{"compound": "HfZnSb", "space_group": "P4/nmm", "method": "PBEsol", "elastic stiffness coefficient c33 [GPa]": 196.6, "elastic stiffness coefficient c44 [GPa]": 49.88, "Poisson's ratio (Hill)": 0.275, "polycrystalline longitudinal sound velocity [km s⁻¹]": 3.938, "aggregate shear-wave velocity V_S [km s⁻¹]": 2.194, "elastic Debye temperature θ_D [K]": 265.9}
{"compound": "ilmenite-type MgGeO3", "method": "HSE06", "calculated electronic band gap [eV]": 5.92, "experiment": "MgGeO3 (Pbca): optical gap = 5.68 eV (polycrystal, 295 K, diffuse reflectance)"}
{"compound": "SrPdNi4", "space_group": "P-6m2", "method": "PBEsol", "aggregate shear-wave velocity V_S [km s⁻¹]": 2.675, "elastic Debye temperature θ_D [K]": 362.6}
{"compound": "CaGaAlSe2S2", "space_group": "P21", "method": "PBEsol", "ΔE_f [eV atom⁻¹]": -1.12}
{"compound": "Ti2TaW5", "space_group": "C2/m", "system": "+1.5% biaxial strain in the (001) plane", "method": "r2SCAN", "longest Ta–X distance (X = first-shell neighbor) [angstrom]": 2.805, "ε_⊥ (normal to the (001) plane) [%]": -1.752}
{"compound": "ordered Cs0.5Rb0.5MgBi", "space_group": "P4mm", "method": "r²SCAN-L", "calculated electronic band gap [eV]": 0.73}
{"compound": "Mn2AlSi", "space_group": "P4/mmm", "method": "PET-OMat-S (machine-learned potential)", "softest optical mode frequency at q = 0 (negative if unstable) [1/cm]": 188.8}
{"compound": "GaZr2C", "space_group": "R3m", "method": "r²SCAN+SOC", "ΔE_f [eV atom⁻¹]": -0.83}
{"compound": "ordered Mg3Al0.5In0.5", "space_group": "P4/mmm", "method": "PBEsol", "calculated electronic band gap [eV]": 0.00}
{"compound": "Cd3PbTe4", "space_group": "Cm", "method": "PBEsol", "calculated electronic band gap [eV]": 0.82}
{"compound": "PdAlSb", "space_group": "F-43m", "method": "SevenNet-l3i5 (machine-learned potential)", "polycrystalline longitudinal sound velocity [km s⁻¹]": 3.875, "aggregate shear-wave velocity V_S [km s⁻¹]": 1.244, "elastic Debye temperature θ_D [K]": 155.2}
{"compound": "BiYLi2Te4", "space_group": "P2/m", "method": "rev-vdW-DF2", "softest optical mode frequency at q = 0 (negative if unstable) [1/cm]": 27.25}
{"compound": "In7NAs6", "space_group": "R3", "method": "PET-OMat-S (machine-learned potential)", "softest optical mode frequency at q = 0 (negative if unstable) [1/cm]": 51.82}
{"compound": "NiPd2Pt3Sb6", "space_group": "R-3", "method": "r2SCAN", "N(E) within ~0.4 eV of E_F [states/eV per atom]": 0.487, "maximum zone-centre vibrational frequency of the computational cell [1/cm]": 200.6, "energy relative to the composition-weighted average of NiPtSb2 and PdPtSb2 in their P-3m1 forms [meV/atom]": 12.58}
{"compound": "AgCa2GaTe4", "space_group": "I-42m", "method": "optB88-vdW", "remark": "doubtful: it includes the strain energy of another functional's geometry", "ΔE_f [eV atom⁻¹]": -0.79}
{"compound": "HgGeS", "space_group": "P3m1", "method": "PBEsol+D3(BJ)", "remark": "doubtful: it includes the strain energy of another functional's geometry", "ΔE_f [eV atom⁻¹]": -0.18}